First-principles data

PBE gives AlB2N2P [P3m1, no. 156] (biaxially strained by +0.75% in the (0001) plane) an atomic volume of 9.9 A^3/atom.
PBE predicts that Ti3AlC [Pm-3m] has an atomic volume of 14.6 A^3/atom.
In the lab, unstrained CdO (Fm-3m) shows a volume of 12.95 Å³/atom (diffraction). r2SCAN predicts that CdO [Fm-3m] (+2.4% uniaxial strain along [111]) has an atomic volume of 13.1 A^3/atom.
AM05 predicts that TiMo3 [Cmmm, no. 65] has an atomic volume of 15.3 A^3/atom.
PET-OMAD-S (machine-learned potential) gives B3 beryllium sulfide an atomic volume of 14.2 A^3/atom.
Measurements on TiN (Fm-3m) at ambient pressure find a volume of 9.49 Å³/atom (diffraction). GFN1-xTB (tight binding) predicts that rock-salt TiN [Fm-3m] (at 1.5 GPa) has an atomic volume of 9.1 A^3/atom.
As measured, AlNbRu2 (Fm-3m) has a volume of 14.43 Å³/atom (diffraction). LDA gives AlNbRu2 [P4/mmm, no. 123] an atomic volume of 14.1 A^3/atom.
When unstrained Hf2Pd (I4/mmm) is measured, the volume is 19.48 Å³/atom (diffraction). PBE gives Hf2Pd [I4/mmm, no. 139] (biaxially strained by +0.5% in the (001) plane) an atomic volume of 19.7 A^3/atom.